| Formula | Space group | Case | Functional | Remark | Result | experiment |
|---|---|---|---|---|---|---|
| CaNiCN | P4/nmm | - | r2SCAN | - | E_form -0.61 eV atom⁻¹ | - |
| LiIrS2 | P63/mmc, No. 194 | - | LDA | doubtful: it includes the strain energy of another functional's geometry | E_form -0.76 eV atom⁻¹ | - |
| calcite lutetium borate | - | - | PBEsol | - | atomic volume 11.2 Å³ per atom | volume 11.31 Å³/atom (diffraction) |
| W3TiRh2 | Fmm2, No. 42 | - | PBEsol | - | E_form -0.01 eV atom⁻¹ | - |
| Ga3BP4 | R3m, No. 160 | -2% uniaxial strain along [0001] | rVV10 | - | atomic volume 18.5 Å³ per atom | - |
| Sr2Cu2ZnO2Se2 | I4/mmm, No. 139 | - | HSE06 | - | atomic volume 17.0 Å³ per atom | - |
| Mg6Zn3Cd | Cm, No. 8 | - | PET-MAD-S 1.6 (machine-learned potential) | - | ω_max(Γ) of the simulation cell 301.2 cm⁻¹ | - |
| ScV3O6 | R3 | - | HSE06 | doubtful | computed bandgap energy 1.75 eV | - |
| rhombohedral aluminum carbide | - | +3% uniaxial strain along [11-20], other dimensions held | evGW0@r2SCAN | - | computed smallest direct gap 2.836 eV | - |
| CsRbOsO2F4 | Cm | - | r2SCAN | - | lattice parameter a 10.43 Å; lattice parameter b 6.256 Å; lattice parameter c 4.896 Å; ρ_calc 5.374 g/cm³; nearest-neighbor distance averaged over all atoms 2.139 Å; lattice angle β of the conventional cell 90.64 ° | - |
| Hf4N4At3Br | Fmm2, No. 42 | - | rVV10 | - | E_form -1.52 eV atom⁻¹ | - |
| YSc2In3S6 | C2/m, No. 12 | - | PBEsol | - | frequency of the lowest Γ-point optical mode (negative values denote imaginary frequencies) 17.62 cm⁻¹ | - |
| SrIrGe2 | R-3m | +0.75% biaxial strain in the (0001) plane | PET-OMAD-S (machine-learned potential) | - | atomic volume 20.9 Å³ per atom | - |
| NaCdSb | P63/mmc, No. 194 | - | PBEsol | - | arithmetic mean of the Voigt and Reuss shear moduli 14.26 GPa; isotropic Young's modulus in the Voigt–Reuss–Hill (VRH) scheme 36.13 GPa; elastic constant C11 85.74 GPa; elastic constant C12 37.65 GPa; elastic constant C13 16.40 GPa; elastic constant C33 15.27 GPa | - |
| ScRhNi2 | P4/mmm | - | PBEsol+DMFT | - | largest screened d-shell local moment in the paramagnetic phase 0.219 μ_B; instantaneous d-shell moment (maximum over sites) 1.163 μ_B; quasiparticle mass enhancement 1/Z 1.682 | - |
| MgZnSe2 | P-4m2, No. 115 | at 4 GPa | WC | - | computed smallest direct gap 1.921 eV | - |
| In3Al2N2P3 | R3m, No. 160 | +2.4% uniaxial strain along [1-100] | r2SCAN | - | mean transverse strain ε_trans -0.650 % | - |
| Li2IrGa | F-43m | - | HISS | - | computed bandgap energy 0.00 eV | - |
| LiAg2NbSe3S | Cm | - | PET-OMat-S (machine-learned potential) | - | E_form -0.67 eV atom⁻¹ | - |
| Ba2Zn | Amm2, No. 38 | - | LDA | doubtful: it includes the strain energy of another functional's geometry | E_form 0.01 eV atom⁻¹ | - |
| Na2MgHgF6 | R3, No. 146 | -0.5% uniaxial strain along [1-100] | HSE06 | - | computed bandgap energy 5.03 eV | - |
| AgAu2TeSe3Br | Cm, No. 8 | - | r2SCAN | - | ρ_calc 7.006 g/cm³; nearest-neighbor distance averaged over all atoms 2.533 Å; lattice parameter a 9.571 Å; lattice parameter b 8.295 Å; lattice parameter c 5.697 Å; lattice angle β of the conventional cell 97.39 ° | - |
| gallium niobate | I-4m2, No. 119 | - | RPA@r2SCAN | - | E_form -2.42 eV atom⁻¹ | - |
| In2AlGaB2N6 | P1, No. 1 | at 3 GPa | PBEsol | without LO-TO splitting | highest Γ-point phonon frequency 1289 cm⁻¹ | - |